{"compound": "LaPtGe", "space_group": "I4₁md, tetragonal", "system": "(101) surface", "method": "r2SCAN", "surface energy σ [J/m2]": 1.2}
{"compound": "V₄GaGe₃", "space_group": "I4/mcm, tetragonal", "method": "LDA", "cell volume per atom [Å3/atom]": 13}
{"compound": "TlSbF₈", "space_group": "P-1, triclinic", "method": "r2SCAN+rVV10, averaged at 300 K", "average effective mass of holes [m₀]": 10.63}
{"compound": "Si: silicon with 1 C, 1 O and 1 H added, in charge state −1, structure 9a03c3", "method": "PBEsol", "energy relative to the initial configuration [eV]": -2.34}
{"compound": "BaSi2", "space_group": "P6/mmm", "method": "PBE", "formation enthalpy [eV/atom]": -0.3, "lab value": "BaSi2 (Pnma): formation enthalpy = -140 kJ/mol (powder, Knudsen effusion vapour pressures)"}
{"compound": "K2NaAlO3", "space_group": "C2/m", "method": "r2SCAN", "magnetic moment per atom [μB per atom]": 0.0}
{"compound": "LuIr₂Ge₂", "space_group": "I4/mmm, tetragonal", "system": "(001) surface, same orientation, cut at a different position", "method": "r2SCAN+rVV10", "surface energy σ [J/m2]": 1.5}
{"compound": "HoAl₂", "space_group": "P6/mmm, hexagonal", "method": "r2SCAN", "cell volume per atom [Å3/atom]": 20}